DFT results

Compound  Space group  Case  measured  Theory  Remark  Result
WOs3P6Sb2  Cm  -  -  HSE06  -  density of states within about 0.4 eV of the Fermi level 0.210 states/eV per atom
Nb11Mo  Cmmm  -  -  r2SCAN  -  density of states within about 0.4 eV of the Fermi level 1.287 states/eV per atom; shear modulus (Hill average) 22.85 GPa; Young's modulus (Hill average) 65.78 GPa; Poisson's ratio (Hill average) 0.440; longitudinal speed of sound in a polycrystal 4.933 km/s; transverse speed of sound in a polycrystal 1.621 km/s
Mn3NP  Cmcm  spins ferromagnetic  -  HSE06  -  density of states within about 0.4 eV of the Fermi level 0.221 states/eV per atom; spin polarisation near the Fermi level 65.30 %; largest spin moment on one atom 4.184 μB
Co2AlSi  Fm-3m  spins alternating (001) planes  -  HSE06  -  density of states within about 0.4 eV of the Fermi level 0.174 states/eV per atom; largest spin moment on one atom 1.074 μB; energy relative to the ferromagnetic start 53.76 meV per Co atom
RhIn3  P4_2/mnm  +2.25% biaxial strain in the (110) plane, other dimensions held  -  PBEsol  -  density of states within about 0.4 eV of the Fermi level 0.376 states/eV per atom; energy relative to the unstrained cell 13.18 meV/atom; mean in-plane stress, positive in tension 4.131 GPa
Ba2GaTe4  P2_1/m  -  -  GAM  -  density of states within about 0.4 eV of the Fermi level 0.098 states/eV per atom
Ba3MnSb2O6  P-3m1  at 3 GPa  -  HLE17  -  density of states within about 0.4 eV of the Fermi level 0.213 states/eV per atom; spin polarisation near the Fermi level 15.35 %; largest spin moment on one atom 4.530 μB
Mg5FeS6  C2/m  -  -  r2SCAN  doubtful: the run may have ended in a false, metastable or unconverged electronic or spin state  density of states within about 0.4 eV of the Fermi level 0.226 states/eV per atom; spin polarisation near the Fermi level -99.99 %
BaVNiAs2  I-4m2  spins up-up-down  -  PBEsol  -  density of states within about 0.4 eV of the Fermi level 0.579 states/eV per atom; spin polarisation near the Fermi level 13.20 %; largest spin moment on one atom 1.119 μB; energy relative to the parallel start 4.566 meV per V atom
Al8N2P4SbAs  Amm2  -  -  PBEsol  -  density of states within about 0.4 eV of the Fermi level 0.075 states/eV per atom
chromium nitride  I4/mmm  -2% uniaxial strain along [100]  unstrained CrN (orthorhombic antiferromagnetic, Pnma): ordered moment 2.36 μB (for Cr, neutron diffraction)  r2SCAN  -  density of states within about 0.4 eV of the Fermi level 0.106 states/eV per atom; largest spin moment on one atom 2.516 μB; energy relative to the unstrained cell 6.203 meV/atom; uniaxial stress, positive in tension -10.41 GPa
PuNi3-type YNi3  -  -  ordered moment 0.073 μB (for Ni, neutron diffraction)  PBEsol  -  density of states within about 0.4 eV of the Fermi level 1.010 states/eV per atom; spin polarisation near the Fermi level -2.98 %; largest spin moment on one atom 0.042 μB